First-principles data

With r²SCAN, we obtain for ScHfN (P3m1, trigonal) a mean atomic volume of 15.7 Å³ per atom.
Calculations on Rb12Li5AuAl6H36 (R-3, rhombohedral) (spin-unpolarized) with r²SCANh yield a mean atomic volume of 14.8 Å³ per atom.
Calculations on Sm16MoZn7Sb32 (I-42m, tetragonal) with r²SCAN+rVV10 yield a mean atomic volume of 26.8 Å³ per atom.
Calculations on NaSr3RuO6 (R-3c, rhombohedral) with r²SCAN yield a mean atomic volume of 14.0 Å³ per atom. Experimentally, it has a volume of 13.94 Å³/atom (diffraction).
With r²SCAN+rVV10, we obtain for Sc3TiN4 (R-3m, rhombohedral) a mean atomic volume of 10.7 Å³ per atom.
Calculations on Sc4HfN5 (I4/m, tetragonal) (spin-unpolarized) with r²SCAN yield a mean atomic volume of 11.4 Å³ per atom.
Calculations on Sr2CaAlO4F (Fmmm, orthorhombic) with r²SCAN yield a mean atomic volume of 13.4 Å³ per atom.
Calculations on Sc4Se3S (P-3m1) with r²SCAN yield a mean atomic volume of 19.6 Å³ per atom.
Calculations on Si54O (R-3m, rhombohedral) (spin-unpolarized) with r²SCAN yield a mean atomic volume of 20.1 Å³ per atom.
Calculations on BaTeS3 (Pnma) with r²SCAN+rVV10 yield a mean atomic volume of 28.2 Å³ per atom.
Calculations on (H3O)2HfF6 (P-3m1, trigonal) with r²SCAN+rVV10 yield a mean atomic volume of 12.4 Å³ per atom.
Calculations on La2FeCrO6 (P2_1/c, monoclinic) with r²SCAN+U yield a mean atomic volume of 12.0 Å³ per atom.